Calculated properties

Compound; Symmetry; System; Method; Remark; Result; expt.
Cs2Sn2Cl3Br3; P-4m2, tetragonal; +2.4% uniaxial deformation along [100]; LDA; -; cell volume per atom 35.2 Å³/atom; -
Lu2Ru3Fe3Si4; P2/m, monoclinic; -; vdW-DF-cx; -; "D(E) averaged from about 0.4 eV below to about 0.4 eV above E_F 0.784 states/eV per atom; spin polarisation near the Fermi level -33.69 %; largest atomic spin magnetic moment 1.428 μB"; -
AgBiF4; R-3m, rhombohedral; with the lattice vectors of NaBiF4; GGA-PBE; -; m_e* 0.78 m0; -
Zr5CN4; C2/m, monoclinic; ε_biax = +3% in the (001) plane, all other strains zero; GGA-PBE; -; "D(E) averaged from about 0.2 eV below to about 0.2 eV above E_F 0.319 states/eV per atom; E_strain 37.62 meV per atom; mean biaxial stress (tension positive) 14.89 GPa"; -
Hg3SeTe2; P3m1, trigonal; -; PBEsol+D3; doubtful: it includes the strain energy of another functional's geometry; E_form -0.11 eV/atom; -
CuInSn2P4; I-4, tetragonal; +2.4% uniaxial deformation along [001]; GGA-PBEsol; -; "E_strain 2.813 meV per atom; uniaxial stress (tension positive) 1.716 GPa"; -
AuCu3-type ScIn3; -; biaxial ε_∥ = -1.5%, (111) plane; PET-OMat-S (machine-learned potential); -; "E_strain 2.929 meV per atom; mean biaxial stress (tension positive) -1.397 GPa"; -
MgCr2Se4; Fd-3m, cubic; -; GGA-PBE; -; net spin moment 0.86 μB/atom; -
HfMoN2; P-3m1, trigonal; -; GGA-PBEsol; doubtful: it includes the strain energy of another functional's geometry; E_form -1.25 eV/atom; -
MoCrO6; Amm2, orthorhombic; biaxial ε_∥ = +2.4%, (001) plane; GGA-PBEsol; -; cell volume per atom 14.0 Å³/atom; -
GeSiCSn; Cm, monoclinic; biaxial ε_∥ = -1.5%, (001) plane; GGA-PBE; -; "maximum first-shell bond length around silicon 2.032 Å; strain along the (001) plane normal 1.054 %"; -
YTlTe2; I4/mcm; -; GGA-PBEsol; -; "crystal density 7.043 g/cm³; mean NN distance 3.116 Å; cell length a 8.156 Å; c lattice constant 7.776 Å; mean bond length between the Y site and its 4 nearest neighbours 2.977 Å"; YTlTe2 (α-NaFeO2 type, R-3m): density = 6.49 g/cm³ (X-ray density)
In3Ga2Al2P7; R3m; +2.4% biaxial strain in the (10-10) plane; LDA; -; strain along the (10-10) plane normal -1.640 %; -
ordered Mg0.5Zn0.5O; P3m1, trigonal; P3m1 ordering, 17% unlike pairs; GGA-PBEsol; -; E_form -2.10 eV/atom; -
hcp titanium; -; -; GGA-PBEsol; -; "D(E) averaged from about 0.2 eV below to about 0.2 eV above E_F 1.061 states/eV per atom; ⟨v_F⟩ 2.594 10⁵ m/s; Voigt–Reuss–Hill shear modulus 44.64 GPa; VRH Young's modulus 119.0 GPa; elastic constant C11 178.3 GPa; elastic constant C12 93.01 GPa"; shear modulus = 44 GPa (alpha, hcp, commercially pure), Young's modulus = 105 GPa (293 K), C11 = 160 GPa (α (hcp), single crystal, 298 K), C12 = 92 GPa (hcp alpha, single crystal, ultrasonic)
PdFe; R-3m, rhombohedral; with the lattice vectors of NiFe; GGA-PBEsol; -; "Drude plasma energy ħω_p along the c axis 6.450 eV; orientation-averaged ρλ product 5.320 10⁻¹⁶ Ω m²; in-plane ρλ product 4.718 10⁻¹⁶ Ω m²; out-of-plane (c-axis) ρλ product 7.143 10⁻¹⁶ Ω m²"; -
HgScF4; R-3m, rhombohedral; -; SevenNet-0 (machine-learned potential); -; E_form -2.83 eV/atom; -
Be2Zn2S3Se; P3m1, trigonal; -; PET-MAD-S 1.6+D3(BJ) (machine-learned potential); -; cell volume per atom 17.4 Å³/atom; -
MoSeTe; -; sheet; PET-OMAD-S (machine-learned potential); without LO-TO splitting; highest optical phonon frequency at Γ 324 cm-1; -
HfVNiSi2; I-4m2; -; GGA-PBEsol; -; E_form -0.55 eV/atom; -
Al2B2N3Sb; Amm2, orthorhombic; -; GGA-PBEsol; -; theoretical band gap E_g 0.00 eV; -
beta-lithium metatitanate; -; biaxial ε_∥ = +2%, (100) plane; PET-MAD-S 1.6 (machine-learned potential); -; "E_strain 4.208 meV per atom; mean biaxial stress (tension positive) 3.647 GPa"; -
NaFeN; P63mc, hexagonal; -; PET-OMat-S+D3(BJ) (machine-learned potential); -; lowest q = 0 optical phonon frequency ν_opt (minus sign if imaginary) 54.78 cm-1; -
BiSb3Te6; R3m, rhombohedral; ε_biax = -4.5% in the (0001) plane, all other strains zero; PBE+D3(BJ); -; "E_strain 46.25 meV per atom; mean biaxial stress (tension positive) -5.121 GPa"; -